{"compound": "Fe2BiGdO6", "space_group": "R3, No. 146", "method": "HSE06, on the structure from r2SCAN, of the electrons alone, at long wavelengths", "Δn (HSE06)": 0.121, "n (HSE06)": 2.403}
{"compound": "BaRu4P12", "space_group": "Im-3", "method": "r²SCAN", "current spin polarization P (majority minus minority) [%]": 0.00, "lowest plasma frequency ωp along any direction [eV]": 1.73, "plasma frequency maximized over polarization directions [eV]": 1.73, "resistivity scaling figure of merit ρ0 × λ [10⁻¹⁶ Ω m²]": 56.5, "ρλ along the best axis [10⁻¹⁶ Ω m²]": 56.5, "ρ0λ along the worst transport axis [10⁻¹⁶ Ω m²]": 56.5}
{"compound": "Pd2SnO6", "space_group": "Pnnm", "system": "temperature: 300", "method": "Boltzmann equation in PET-MAD, on a structure that the potential relaxed and DFT didn't", "relative coherence contribution to the lattice thermal conductivity at 300 K (BTE, machine-learned potential) [%]": 3.20, "4ph share of the total scattering rate of heat-carrying phonons at 300 K (phonon BTE with an ML potential) [%]": 10.4, "phonon mean-free-path at a normalised accumulated thermal conductivity of 0.5 at 300 K (Peierls–Boltzmann equation, ML interatomic potential) [nm]": 48.8, "aa component of the lattice thermal conductivity tensor at 300 K (phonon Boltzmann equation, ML interatomic potential) [W m⁻¹ K⁻¹]": 13.84, "lattice thermal conductivity κb at 300 K from BTE calculations with an ML potential [W m⁻¹ K⁻¹]": 16.00, "c-axis lattice thermal conductivity at 300 K from the Boltzmann transport equation with a machine-learned potential [W m⁻¹ K⁻¹]": 15.17}
{"compound": "Zn3Ni4Sc4Li3Sb7", "space_group": "Imm2, No. 44", "method": "HSE06", "average volume per atom [Å³ per atom]": 19.3}
{"compound": "InAuBa2O4", "space_group": "P4/mmm, No. 123", "method": "r²SCAN", "net spin moment [μB per atom]": 0.00}
{"compound": "TaCrO4 (011) surface", "space_group": "P2/c, No. 13", "method": "r²SCAN", "γ_surf [J/m^2]": 1.49}
{"compound": "beta-Y2Si2O7", "space_group": "C2/m", "method": "r²SCAN", "shear modulus [GPa]": 62, "E-modulus [GPa]": 164, "experiment": "shear modulus = 65 GPa, Young's modulus = 188 GPa (beta (type C), ceramic, 300 K, nanoindentation)"}
{"compound": "HfTi4N5", "space_group": "I4/mmm", "method": "r²SCAN", "ΔHf [eV atom⁻¹]": -1.91}
{"compound": "Te5S", "space_group": "C2, No. 5", "system": "temperature: 300, bands: hse06, carriers: holes, doping: 19", "method": "strained cells' levels (r2SCAN, without spin-orbit coupling)", "hole deformation potential [eV]": 2.5}
{"compound": "SiBO3", "space_group": "R3, No. 146", "method": "G0W0 from r2SCAN", "calculated lowest direct energy gap at the G0W0 level including spin–orbit interaction [eV]": 8.53, "calculated Eg,dir − Eg (G0W0+SOC) [eV]": 0.08}
{"compound": "Al4GeSiTe2", "space_group": "P3m1, No. 156", "method": "HSE06 with independent particles, at long wavelengths", "long-wavelength birefringence in the independent-particle approximation with HSE06 bands": 0.133, "zero-frequency refractive index n(0) from HSE06 bands in the IPA": 3.09}
{"compound": "HfTaWSb", "space_group": "Cmcm", "method": "r2SCAN+rVV10, with independent particles", "193 nm k value of the film": 2.67, "n_film(193 nm)": 1.77, "thickness for OD 3 at 193 nm [nm]": 40}
{"compound": "KInTe", "space_group": "Pnma", "system": "(011) surface", "method": "r²SCAN", "γ_surf [J/m^2]": 0.20}
{"compound": "ZrTeSe2", "space_group": "P21/m", "method": "HSE06", "calculated minimum direct band gap [eV]": 0.51, "calculated band-gap energy (incl. SOC) [eV]": 0.29}
{"compound": "MoSeS", "space_group": "P-3m1, No. 164", "system": "temperature: 300", "method": "Boltzmann equation in r2SCAN+rVV10", "κl,avg (300 K, phonon BTE, r2SCAN) [W m⁻¹ K⁻¹]": 45.87, "minimum over directions of the lattice thermal conductivity κl at 300 K from r2SCAN Boltzmann transport [W m⁻¹ K⁻¹]": 1.11, "maximum-to-minimum directional phonon thermal conductivity ratio at 300 K from vdW-corrected r²SCAN": 61.4, "mean relative phonon linewidth at 300 K (dispersion-corrected r2SCAN) [%]": 0.2, "relative coherence contribution to the lattice thermal conductivity at 300 K (BTE, r2SCAN) [%]": 0.00}
{"compound": "Sn2CuCoHf2", "space_group": "I-42d, No. 122", "method": "r²SCAN", "shear modulus [GPa]": 81, "E-modulus [GPa]": 201}